Benchmark for K3NdAs2S8 (C2/c)

### Volume
| source | value | notes |
|---|---|---|
| r2SCAN+rVV10 | 27.18 Å³/atom | calculated |
| lab | 27.57 Å³/atom | 180 K, diffraction |